Calculated properties

| Crystal | Space group | Case | Functional | Remark | Calculated band-gap energy [eV] | experiment |
|---|---|---|---|---|---|---|
| N3Cl | Cmc21 | at 2 GPa | TASK | - | 2.90 | - |
| Mo₄ZrHfO₁₆ | No. 5 | - | vdW-DF3-opt1 | - | 2.92 | - |
| GaAlPAs | Pmm2 | at 3 GPa | HSE06 hybrid DFT | - | 1.83 | - |
| Zn₆SSe₂Te₃ | No. 6 | - | DFT (PBEsol) | - | 0.90 | - |
| PbMg5Se4Te2 | P3m1 | - | DFT (PBEsol) | - | 1.44 | - |
| P₂TeSe₈ | No. 12 | cell parameters taken from P₂TeS₈ | rVV10 | doubtful: it relaxed to a cell whose proportions differ from the given one's by over 8% | 0.00 | - |
| Pb₆Sn₂Se₆TeS | No. 44 | - | r²SCAN0 | - | 0.99 | - |
| AgBC₄N₄ (silver tetracyanoborate) | No. 215 | - | HSE12 | - | 6.58 | - |
| B2 iron monoaluminide | - | [110] axis strained uniaxially by +2% | HISS | - | 0.00 | unstrained FeAl (Pm-3m): band gap = 0 eV (metallic, no gap) |
| Pb₃Se₄ | No. 12 | - | r²SCAN+D3(BJ) | - | 0.00 | - |
| Sn4Si7C | Pm | - | DFT (PBEsol) | - | 0.00 | - |
| ScGaO₃ | No. 160 | - | HSE06 hybrid DFT | - | 3.70 | - |
| SnTeS₄ | No. 2 | +1% biaxial strain parallel to (100), zero out-of-plane strain | GW (G₀W₀@r²SCAN) | - | 1.59 | - |
| Mo₄TaTi | No. 216 | - | DFT (PBEsol) | - | 0.00 | - |
| ordered GaTe₀.₂₅Se₀.₇₅ | No. 8 | - | PBEsol0 | - | 2.09 | - |
| Hf₃Si₄C₇ | No. 160 | - | HSE06 hybrid DFT | - | 1.61 | - |